Experimentally, FeCl3 (R-3) has an ordered moment of 4.3 μB (for Fe, 4.2 K). We ran hybrid DFT (HSE06) on molysite (FeCl3) [R-3] and found that its theoretical smallest direct gap is 3.061 eV and its largest spin moment on one atom is 4.091 μB.

We ran PET-OMat-S (machine-learned potential) on rhombohedral Bi₂FeAlO₆ [R3] (remark: not the ground state) and found that its shear modulus (Hill average) is 56.04 GPa, its Young's modulus (Hill average) is 144.8 GPa, its elastic constant C11 is 244.2 GPa, its elastic constant C12 is 115.6 GPa, its elastic constant C13 is 46.26 GPa and its elastic constant C33 is 174.5 GPa.

We ran PET-OMat-S (machine-learned potential) on trigonal AuCdSn₂ [P-3m1] (remark: without LO-TO splitting) and found that its highest zone-center phonon is 142 cm⁻¹.

When orthorhombic ordered LuSi₀.₅Ge₀.₅ [Pmn2₁] is calculated with SevenNet-l3i5 (machine-learned potential), the volume is 20.9 Å³ per atom.

When tetragonal Al₃AsSb₂ [I-4m2] is calculated with PET-MAD-S 1.6 (machine-learned potential), the shear modulus (Hill average) is 31.93 GPa, the Young's modulus (Hill average) is 80.34 GPa, the elastic constant C11 is 102.1 GPa, the elastic constant C12 is 22.01 GPa, the elastic constant C13 is 41.38 GPa and the elastic constant C33 is 84.60 GPa.

We ran MACE-MPA-0 (machine-learned potential) on rhombohedral ordered Sc₀.₅Ga₀.₅N [R-3m] (-0.75% uniaxial strain along [0001]) and found that its energy relative to the unstrained cell is 0.662 meV/atom and its uniaxial stress, positive in tension is -2.678 GPa.

Experiment gives unstrained IrSi (Pnma) a volume of 13.99 Å³/atom (diffraction). When cubic iridium monosilicide [P2₁3] (+0.5% uniaxial strain along [001]) is calculated with CHGNet 0.3.0 (machine-learned potential), the volume is 13.6 Å³ per atom.

We ran DFT (PBEsol) on trigonal InAlAsSb [P3m1] (+0.5% uniaxial strain along [11-20]) and found that its lowest optical phonon at the zone centre (negative if imaginary) is 31.34 cm⁻¹.

When 3R-LaCuO₂ (+1.5% biaxial strain in the (0001) plane, other dimensions held) is calculated with DFT (PBE), the mean distance to the nearest neighbour is 1.988 Å, the shortest distance from O to its first shell of neighbours is 1.823 Å and the longest distance from O to its first shell of neighbours is 1.823 Å.

We ran DFT (PBE) on GeSi2O6 [C222] (-0.5% uniaxial strain along [001]) and found that its energy relative to the unstrained cell is 0.096 meV/atom and its uniaxial stress, positive in tension is -0.401 GPa.

As measured, unstrained Si3N4 (P63/m) has an electronic permittivity of 4. We ran DFT (PBE) on beta-Si3N4 [P63/m] (+1.5% biaxial strain in the (0001) plane) and found that its lowest optical phonon at the zone centre (negative if imaginary) is 184.6 cm⁻¹ and its mean electronic relative permittivity is 4.324.

We ran DFT (PBE) on orthorhombic TiNbO₄ [Cmmm] and found that its lattice constant a is 6.682 Å, its lattice constant b is 6.824 Å, its lattice constant c is 2.984 Å, its density is 4.997 g/cm³ and its mean distance to the nearest neighbour is 2.003 Å.

We ran SevenNet-0 (machine-learned potential) on Zr6CoZn [Pm-3] (remark: without LO-TO splitting) and found that its highest zone-center phonon is 184 cm⁻¹.

We ran DFT (PBEsol) on orthorhombic KLaRu₂O₆ [Amm2] (+1.2% biaxial strain in the (001) plane) and found that its theoretical band gap is 0.00 eV.

When trigonal ScAl₂BN₄ [P3m1] is calculated with DFT-LDA, the hole mass (harmonic mean over directions) is 0.978 m_e.

We ran DFT (PBEsol) on BaSrZr2O6 [Pmm2] and found that its lowest optical phonon at the zone centre (negative if imaginary) is 45.54 cm⁻¹, its mean electronic relative permittivity is 4.776 and its long-wavelength refractive index (mean over directions) is 2.186.